We ran r²SCAN on a copper interstitial in Mg3In28CrN32 [P1, triclinic] (remark: may include the filling of a band) and found that its binding energy E_b of one inserted Cu atom is -1.34 eV.
We ran r²SCAN on Hf2GeSiO8 [I-4m2, tetragonal] and found that its self-trapping energy for holes is 0.56 eV and its energy of the self-trapped hole level above the valence band maximum is 2.08 eV.
We ran r²SCAN on SrLaPt6P2 [P2/m] and found that its bulk modulus is 151 GPa.
We ran r2SCAN+rVV10 on the (001) surface of HfS3 [P21/m] and found that its ionization potential (IP) is 6.24 eV.
In the lab, PbO (phase not stated) shows a band gap of 2.0 eV (indirect). When PbO [C2/c, monoclinic] is calculated with HSE, the computed electronic band gap is 3.33 eV.
We ran r2SCAN+U on a (110)-oriented surface of Rh2WO6 [P42/mnm, tetragonal] and found that its work function φ is 5.85 eV.
We ran HSE on PtSnI6 [R-3, rhombohedral] and found that its computed electronic band gap is 0.59 eV.
We ran a hybrid's calculation of manganese's light (HSE06 ΔSCF on r2SCAN+U's structure, scaled to measurement) on SrTa4O11 [P6322] and found that its photon energy of Mn(II) emission is 2.1 eV.
When LiGaAl2As2Se2 [P-4m2] is calculated with r2SCAN+rVV10, the computed lowest direct bandgap is 2.03 eV.
We ran HSE on Ca2TiVO6 [P21/c] and found that its V/N is 10.9 Å3/atom.
When a hydrogen interstitial in SiSbAs [Pbam, orthorhombic] is calculated with r2SCAN+rVV10, against HSE06's band edges, the donor ionization energy is 0.60 eV, the acceptor ionization energy is 0.53 eV, the min(E_T − E_V, E_C − E_T) for the deepest defect level is 0.53 eV and the ΔE_form(H_i, q = +1) at the VBM is 1.06 eV.
We ran r2SCAN+rVV10 on NaAgGeS3 [Cc] and found that its V/N is 21.8 Å3/atom.
When a (110)-oriented surface of Ti2Si2O7 [C2/m, monoclinic] is calculated with r²SCAN, the ionization potential (IP) is 4.50 eV.
When Mg4N2Se [Fd-3m, cubic] is calculated with r2SCAN+rVV10, the computed electronic band gap is 2.79 eV.
We ran r2SCAN+rVV10, against HSE06's band edges on lead replacing bismuth in α-Bi2O2(SeO3) [Aem2, orthorhombic] and found that its min(E_T − E_V, E_C − E_T) for the deepest defect level is 1.14 eV, its donor ionization energy is 2.92 eV and its dopant acceptor level above the VBM is 1.14 eV.
In experiments on LaMg (Pm-3m), the volume is 31.29 Å³/atom (diffraction). We ran r²SCAN on B2 LaMg [Pm-3m, cubic] and found that its V/N is 31.4 Å3/atom.